Task: estimate the PBEsol result for Ca4AuGa intermetallic (P4/mmm).
Answer: cell volume per atom 28.8 Å3/atom

Q: What does revTPSS give for Ag2CdZrTe4 (I-42m) (remark: doubtful)?
A: The conduction-band effective mass is 0.48 m_e.

Task: estimate the r²SCAN+D3(BJ)+SOC result for ordered Hg0.25Cd0.75O (Pmmm) ([010] axis strained uniaxially by +3%).
Answer: strain energy 3.885 meV per atom and uniaxial normal stress (compression negative) 3.147 GPa

Task: estimate the r2SCAN result for Sc4Au3Tl intermetallic (R-3m) (P = 3 GPa).
Answer: mean density of states in a window of roughly ±0.2 eV centred on EF 0.686 states/eV per atom

Q: What does MACE-MPA-0 (machine-learned potential) give for the zirconium gallium nitride Zr4GaN3 (Pm-3m)?
A: The vL (polycrystal) is 6.875 km s⁻¹, the polycrystalline shear wave velocity is 4.016 km s⁻¹ and the Debye characteristic temperature from elastic data is 546.4 K.

Q: What does r2SCAN give for Sc2AsTe (R-3m)?
A: The ab-plane electron-phonon resistivity at 300 K is 19.89 μΩ·cm, the c-axis electron-phonon resistivity at 300 K is 47.18 μΩ·cm, the electron-phonon coupling strength λ is 0.258 and the mean free path of electrons at 300 K is 7.664 nm.

Task: estimate the vdW-DF2 result for the vanadium fluoride VF5 (P4/n).
Answer: cell volume per atom 13.9 Å3/atom
Experiment gives VF5 (Pnma) a volume of 14.16 Å³/atom (diffraction).

Q: What does LDA give for Cu2ZnSiSe4 (I-42m) (on the lattice of Cu2ZnGeSe4)?
A: The theoretical minimum direct energy gap is 0.303 eV.
Experimentally, unstrained Cu2ZnSiSe4 (wurtz-stannite, Pmn21) has a smallest direct gap of 2.35 eV (300 K).

Q: What does PBEsol give for LaPbO2Br (I4mm) (-1% biaxial strain parallel to (001))?
A: The lowest zone-center optical phonon frequency (negative if imaginary) is 68.94 cm⁻¹, the mean clamped-ion dielectric constant is 5.155, the mean long-wavelength refractive index is 2.270 and the birefringence Δn (ne − no) is -0.078.

Q: What does optPBE-vdW give for the beryllium zinc lead nitride BeZnPb2N4 (I-4)?
A: The cell volume per atom is 13.7 Å3/atom.

Q: What does PBEsol give for orthorhombic Bi2SiO5 (Cmc21) (uniaxially strained by -3% along [100], zero transverse strain)?
A: The lowest zone-center optical phonon frequency (negative if imaginary) is 64.95 cm⁻¹, the mean clamped-ion dielectric constant is 5.105 and the mean long-wavelength refractive index is 2.259.

Task: estimate the HISS+SOC result for Ti3GeO8 (P-4m2) (at the lattice parameters of Sn3GeO8).
Answer: theoretical energy band gap 4.26 eV

Q: What does DD-r²SCANH give for the zinc oxide ZnO2 (Pa-3) (-3% biaxial strain parallel to (001))?
A: The theoretical minimum direct energy gap is 5.888 eV.

Q: What does PET-OMAD-S (machine-learned potential) give for the hafnium oxide HfO2 (Pca21) (-1% biaxial strain parallel to (100))?
A: The strain energy is 2.774 meV per atom and the mean biaxial stress (tension positive) is -4.044 GPa.

Q: What does PBEsol give for MgIn2GeO6 (R3)?
A: The lowest zone-center optical phonon frequency (negative if imaginary) is 137.4 cm⁻¹, the mean clamped-ion dielectric constant is 4.422, the mean long-wavelength refractive index is 2.103 and the birefringence Δn (ne − no) is -0.059.

Task: estimate the r2SCAN result for Sc2PdZn (P4/mmm).
Answer: mass per unit volume 5.986 g/cm³, mean nearest-neighbour (NN) spacing 2.860 Å and average distance from Pd to its 8 nearest neighbors 2.853 Å

Q: What does MACE-MPA-0 (machine-learned potential) give for MnInSn intermetallic (I4mm)?
A: The lowest zone-center optical phonon frequency (negative if imaginary) is 59.97 cm⁻¹.

Task: estimate the AM05 result for SrCaZnGa intermetallic (F-43m) (at the lattice parameters of SrCaMgGa) (remark: doubtful).
Answer: mean Fermi velocity ⟨vF⟩ 5.879 10⁵ m/s

Task: estimate the mBEEF result for the titanium indium nitride Ti3InN (Pmmm).
Answer: mean density of states in a window of roughly ±0.2 eV centred on EF 0.660 states/eV per atom

Task: estimate the PET-OMAD-S (machine-learned potential) result for In2NAs (P-4m2) (-0.8% biaxial strain parallel to (001)).
Answer: cell volume per atom 21.1 Å3/atom

Task: estimate the SCAN result for the magnesium hydride MgH2 (Fm-3m).
Answer: theoretical energy band gap 0.00 eV

Q: What does rVV10 give for Se (Cmcm) (remark: without LO-TO splitting)?
A: The top zone-centre optical mode is 353 cm⁻¹.
When Se (trigonal, P3121) is measured, the highest zone-centre phonon is 233 cm⁻¹ (vibrational spectroscopy).

Q: What does TM give for NbRuAl intermetallic (Cmcm) (remark: doubtful: it includes the strain energy of another functional's geometry)?
A: The E_form is -0.38 eV/atom.

Q: What does HSE06 give for LaHf2Al4 intermetallic (I4/mmm)?
A: The mean density of states in a window of roughly ±0.2 eV centred on EF is 0.549 states/eV per atom, the single-crystal elastic constant C11 is 168.2 GPa, the single-crystal elastic constant C12 is 64.25 GPa, the single-crystal elastic constant C13 is 52.94 GPa, the single-crystal elastic constant C33 is 154.2 GPa and the single-crystal elastic constant C44 is -14.66 GPa.